Simulation summary

Ca1 N2 Zn2 in #164 / DFT (r2SCAN) / lattice parameter a: 3.440 Å / lattice constant c: 5.977 Å [experiment: a = 3.464, c = 6.01 Å (powder X-ray diffraction)]
Ga2Sn2S5 in Pna21 / DFT-PBE / enthalpy of formation: -0.6 eV per atom
cubic perovskite BaZrO3 / DFT-PBE (remark: without LO-TO splitting) / highest phonon wavenumber at q = 0 (without LO–TO splitting): 471 cm^-1 [experiment: highest zone-centre phonon = 516 cm⁻¹ (cubic perovskite, single crystal, infrared reflectivity with Kramers-Kronig analysis)]
α-KNO3 in Pnma / PBE+D3 / V/N: 16 A^3/atom [experiment: volume = 15.96 Å³/atom (298 K, diffraction)]
alpha-WB in #141 / B3LYP / G_iso: 199 GPa / Young's modulus (isotropic average): 500 GPa / isotropic Poisson ratio ν: 0.257 / C11: 567 GPa / C12: 230 GPa / C13: 231 GPa [experiment: WB (β, orthorhombic Bf CrB-type, Cmcm): Young's modulus = 608 GPa]
MgZn2-type HfMn2 / AM05 / lattice parameter a: 4.822 Å / lattice constant c: 8.012 Å [experiment: a = 4.995, c = 8.213 Å (diffraction)]
Ba1 In2 La2 S7 in #55 / r2SCAN+rVV10 / atomization energy per atom: 4.98 eV per atom
Al1 Ge1 Nd1 in #109 / vdW-DF3-opt2 / longitudinal sound velocity: 5.04 km s⁻¹ / S-wave velocity VS: 3.02 km s⁻¹ / Debye temperature: 353 K
perovskite KNiF3 in #221 / revPBE (remark: in its own antiferromagnetic order) / magnetization M: 0.0 μ_B/atom
orthorhombic SnSe in #62 / rVV10 / V/N: 29 A^3/atom [experiment: SnSe (Fm-3m): volume = 27.27 Å³/atom (diffraction)]
Cl1 Cr1 O1 in #59 / MS2 / site-resolved spin magnetic moment of Cr: 2.37 μB
perovskite TbScO3 / r2SCAN0 (remark: 4f levels left out) / calculated smallest direct band-gap energy Eg,dir: 7.55 eV [experiment: TbScO3 (Pnma): band gap = 5.61 eV (film, ellipsometry)]
marcasite-type FeSe2 in #58 / r2SCANh / G_iso: 103 GPa / Young's modulus (isotropic average): 239 GPa / isotropic Poisson ratio ν: 0.160 / C11: 258 GPa / C12: 35.2 GPa / C13: 70.5 GPa
rhombohedral Bi2Te3 in #166 / HSE06+D3 / calculated bandgap: 0.6 eV [experiment: band gap = 0.15 eV (300 K)]
C14 Laves phase NbFe2 in #194 / DFT-PBEsol / magnetization M: 0.1 μ_B/atom
B1 HfN / DFT-PBE / lattice parameter a: 4.547 Å [experiment: a = 4.526 Å (cubic)]
Ag1 Au1 Te4 in #13 / revTPSS / V/N: 28 A^3/atom [experiment: volume = 27.81 Å³/atom (diffraction)]
bunsenite (NiO) / r2SCAN+U / G_iso: 108 GPa / Young's modulus (isotropic average): 277 GPa / isotropic Poisson ratio ν: 0.283 / C11: 395 GPa / C12: 122 GPa / C13: 122 GPa [experiment: shear modulus = 84 GPa (298 K, fully dense), Young's modulus = 231.9 GPa (single crystal, 298 K), Poisson's ratio = 0.28 (single crystal, 298 K), C11 = 344.6 GPa (bunsenite, single crystal, 298 K), C12 = 125 GPa]
Cs1 Dy1 Te3 Zn1 in #63 / r2SCAN+D4 / V/N: 36 A^3/atom [experiment: volume = 35.46 Å³/atom (153 K, diffraction)]
tiemannite (HgSe) / r2SCAN, corrected for spin-orbit coupling / enthalpy of formation: -0.3 eV per atom [experiment: formation enthalpy = -58.6 kJ/mol (sphalerite)]
Co1 Ga2 O4 in #74 / revPBE+D3 (remark: D3 may have made this false) / V/N: 10 A^3/atom
Ga3 Rh1 in #136 / r2SCAN+rVV10 / V/N: 17 A^3/atom [experiment: Ga3 Rh1 (Cmc21): volume = 15.56 Å³/atom (diffraction)]
Co1 S2 in #205 / DFT (r2SCAN) / site-resolved spin magnetic moment of Co: 1.05 μB [experiment: ordered moment = 0.9 μB (pyrite type, for Co, neutron diffraction and NMR)]
Se1 Zn1 / PBE0 / G_iso: 29.6 GPa / Young's modulus (isotropic average): 76.8 GPa / isotropic Poisson ratio ν: 0.296 / C11: 87.6 GPa / C12: 50.4 GPa / C13: 50.4 GPa [experiment: shear modulus = 29 GPa (polycrystal, 298 K), Young's modulus = 68.9 GPa (CVD material), Poisson's ratio = 0.28 (sphalerite, CVD material), C11 = 80 GPa (300 K), C12 = 48.81 GPa (single crystal)]
TmAu3 in Pmmn / DFT (r2SCAN) / lattice parameter a: 4.971 Å / b lattice parameter: 6.073 Å / lattice constant c: 5.080 Å [experiment: a = 5.068, b = 6.03, c = 4.93 Å (diffraction, on the paper's own axes)]
Cr3B4 in Immm / DFT-PBE / site-resolved spin magnetic moment of Cr: 0.00 μB
Cd6 Yb1 in #197 / DFT-PBEsol / enthalpy of formation: -0.2 eV per atom
α-YAl3 / revPBE+D3 / lattice parameter a: 6.134 Å / lattice constant c: 4.567 Å [experiment: a = 6.276, c = 4.582 Å]
TiMn2 in P63/mmc / HSEsol / enthalpy of formation: 0.1 eV per atom [experiment: formation enthalpy = -86.75 kJ/mol (298 K, drop calorimetry)]
Cu1 Hg1 O6 Se2 in #14 / r2SCAN+rVV10, corrected for spin-orbit coupling / enthalpy of formation: -0.8 eV per atom
Ni1 P1 S3 in #12 / r2SCAN+rVV10 / lattice parameter a: 5.806 Å / b lattice parameter: 10.053 Å / lattice constant c: 6.628 Å / β angle: 106.88 degrees [experiment: a = 5.811, b = 10.089, c = 6.628 Å (monoclinic layered, on the paper's own axes)]
CuAs2O4 in P42/mbc / vdW-DF2 / C33: 122 GPa / C44: 7.8 GPa / C66: 18.0 GPa